Computed values

Hf2 Se8 Ti1 V1 [Pm, No. 6] was studied in DFT (PBE), where its net magnetization equals 0.08 μ_B/atom.
Pb2HfRuO6 [P4/mmm] was studied in r2SCAN meta-GGA, where its net magnetization equals 0.22 μ_B/atom.
Within DFT-LDA, PdCrO2 [C2/m] (+3% uniaxial strain along [010], other dimensions held) is found to have a net magnetization of 0.00 μ_B/atom.
Co2 Pt1 Rh1 [Cmmm, No. 65] was studied in DFT-LDA, where its net magnetization equals 1.06 μ_B/atom.
Ni4 O5 [Cmcm, No. 63] was studied in r2SCAN meta-GGA, where its net magnetization equals 0.67 μ_B/atom.
Within mBJ, Cd1 Mn1 Te2 [R3m, No. 160] (antiferromagnetic order between adjacent (10-11) planes) is found to have a net magnetization of 0.00 μ_B/atom.
Within DFT (PBEsol), Ba2 Ga1 O6 Os1 [Fm-3m, No. 225] (fixed Sr2OsGaO6 cell) is found to have a net magnetization of 0.28 μ_B/atom.
Within DFT (PBEsol), NiFe [P4/nmm] (+1% biaxial strain in the (110) plane) is found to have a net magnetization of 1.54 μ_B/atom. As measured, unstrained NiFe (alloy, Fm-3m) has a saturation moment per atom of 1.64 μB (magnetic induction).
Within DFT (PBEsol), Al4 Co15 [P4/mmm, No. 123] (-3% equibiaxial strain in (001), other strain components zero) is found to have a net magnetization of 1.02 μ_B/atom.
Gd1 Mg2 Pt9 [P4/mbm, No. 127] was studied in PBE+U, where its net magnetization equals 0.58 μ_B/atom.
Ru2IrCo [P3m1] (+1% biaxial strain in the (0001) plane) was studied in DFT (PBE), where its net magnetization equals 0.41 μ_B/atom.
Ir1 Ru1 [Pm-3m, No. 221] (fixed RuAl cell) was studied in revPBE, where its net magnetization equals 0.33 μ_B/atom.